Simulation summary

crystal & symmetry & system & method & remark & result & experiment \\
\hline
Ra2ZnTeO6 & Fm-3m & - & GGA-PBEsol & doubtful & hole effective mass mh* harmonically averaged over directions 1.545 m₀ & - \\
triclinic VCdAgSO₃ & P1, no. 1 & - & HSE & - & mean atomic volume 19 A^3/atom & - \\
monoclinic AlGaIn₂As₂P₂ & Cm, no. 8 & - & GGA-PBEsol & - & mean atomic volume 24 A^3/atom & - \\
Rb2MnCl4Br2 & I4/mmm & - & HSE & - & lowest zone-center optical phonon frequency (negative if imaginary) 25.75 cm^-1 & - \\
tetragonal Mn₃Nb₂V & P4/mmm, no. 123 & - & r²SCAN & - & average DOS within approximately ±0.2 eV of the Fermi level 0.315 states/eV per atom & - \\
Hg3Mg2Se5 & R3m & - & optPBE-vdW & - & lowest zone-center optical phonon frequency (negative if imaginary) 16.02 cm^-1 & - \\
trigonal Be₂CaP₂ & P3̄m1, no. 164 & - & PBEsol on HSE06 bands with spin–orbit coupling & - & directionally averaged electron mobility at 300 K 90.13 cm²/Vs; electron mobility (⊥ c, 300 K) 130.0 cm²/Vs; electron mobility μe in the c direction at 300 K 10.47 cm²/Vs; Tr(μh)/3 at T = 300 K 235.8 cm²/Vs; in-plane (ab) hole mobility at 300 K 277.3 cm²/Vs; c-axis μp at 300 K 153.0 cm²/Vs & - \\
monoclinic TaBiBa₂O₆ & - & - & r²SCAN & - & computed smallest direct gap 2.887 eV & TaBiBa2O6 (R-3): band gap = 3.2 eV (film, 40 nm, optical absorption) \\
tetragonal Zn₃RuFe₂ & P4/mmm, no. 123 & on the lattice of Fe2RuAl3 & GGA-PBEsol & - & average DOS within approximately ±0.2 eV of the Fermi level 0.886 states/eV per atom; spin polarization near EF -52.62 %; maximum site-projected spin moment 2.235 μB & - \\
hexagonal Y₂TeSeH₂ & P6̄m2, no. 187 & - & TASK & - & computed bandgap energy 2.7 eV & - \\
tetragonal BaSe₃ & P4̄2₁m, no. 113 & on the lattice of BaTe3 & TASK & - & computed bandgap energy 1.7 eV & unstrained BaSe3 (P-421m): band gap = 1.6 eV (powder, optical absorption edge) \\
tetragonal Zn₂La₂AsSbO₂ & P4mm, no. 99 & +2.4% biaxial strain in the (001) plane, other dimensions held & GAM & without LO-TO splitting & highest-frequency Γ mode without LO–TO splitting 345 cm^-1 & - \\